DFT results

GaAl3AsSb3 (Cm) by DFT-LDA => cell volume per atom 27.1 Å³ per atom
monoclinic ordered NbSnS2.5Se1.5 (Cm) by DFT-LDA => cell volume per atom 22.1 Å³ per atom
hexagonal titania (TiO2) (P6_222) by PET-MAD-S 1.6 (machine-learned potential) => cell volume per atom 19.7 Å³ per atom [measured: TiO2 (P42/mnm): volume 10.41 Å³/atom (diffraction)]
fcc aluminum by r2SCAN meta-GGA => cell volume per atom 15.9 Å³ per atom [measured: volume 16.41 Å³/atom (diffraction)]
orthorhombic In2Al2PBi3 (Pmm2), biaxial ε∥ = +2.4%, (010) plane by DFT (PBEsol) => cell volume per atom 32.3 Å³ per atom
fcc elemental silver, at a pressure of 3 GPa by DFT (PBEsol) => cell volume per atom 16.3 Å³ per atom [measured: Ag (Fm-3m) at ambient pressure: volume 17.06 Å³/atom (diffraction)]
rock-salt InP (Fm-3m) by DFT (PBEsol) => cell volume per atom 20.3 Å³ per atom [measured: InP (F-43m): volume 25.03 Å³/atom (diffraction)]
hexagonal AuCu2Sn (P-6m2) by PW91 => cell volume per atom 18.3 Å³ per atom
rhombohedral Ga5N2P2As (R3m) by PET-MAD-S 1.6 (machine-learned potential) => cell volume per atom 17.0 Å³ per atom
cubic LiIrIn2 (Fm-3m) by MACE-MPA-0 (machine-learned potential) => cell volume per atom 17.5 Å³ per atom [measured: volume 16.88 Å³/atom (diffraction)]
trigonal ordered ZnS0.5Se0.5 (P3m1), biaxial ε∥ = -2.4%, (0001) plane by MACE-MPA-0 (machine-learned potential) => cell volume per atom 21.2 Å³ per atom
hexagonal ordered Si0.5Sn0.5 (P6_3mc), +1% [1-100] uniaxial strain by PET-MAD-S 1.6 (machine-learned potential) => cell volume per atom 27.5 Å³ per atom
cubic Nb4Co2B (Fd-3m) by DFT (PBE) => cell volume per atom 14.7 Å³ per atom
monoclinic MgMnOSe (Pm), biaxial ε∥ = -1%, (010) plane by PET-OMat-S (machine-learned potential) => cell volume per atom 15.6 Å³ per atom
rhombohedral Cs6OBr4 (R-3c), biaxial ε∥ = -2.25%, (10-10) plane by DFT (PBEsol) => cell volume per atom 40.5 Å³ per atom
orthorhombic ordered Zr0.5Ti0.5Si (Pmn2_1), biaxial ε∥ = -0.8%, (001) plane by MACE-MPA-0 (machine-learned potential) => cell volume per atom 16.0 Å³ per atom
rhombohedral PbSnTe2 (R-3m) by PET-OMat-S (machine-learned potential) => cell volume per atom 34.2 Å³ per atom
tetragonal Sr3NiFe2O6 (P4/mmm) by DFT (PBE) => cell volume per atom 13.6 Å³ per atom
MgCuO2 (Amm2) by DFT (PBE) => cell volume per atom 11.2 Å³ per atom
tetragonal HfNbCr2Mo4 (P4/mmm) by DFT (PBEsol) => cell volume per atom 15.0 Å³ per atom
hexagonal Mg2PtPb (P6_3/mmc) by PET-OMAD-S (machine-learned potential) => cell volume per atom 20.4 Å³ per atom
rhombohedral K2Li2AsBr (R3m) by DFT-LDA => cell volume per atom 30.5 Å³ per atom
RuPtCu2Al8 (C2) by revPBE => cell volume per atom 15.8 Å³ per atom
cubic BZO, -2.4% [110] uniaxial strain by PW91 => cell volume per atom 14.9 Å³ per atom [measured: unstrained BaZrO3 (Pm-3m): volume 14.73 Å³/atom (diffraction)]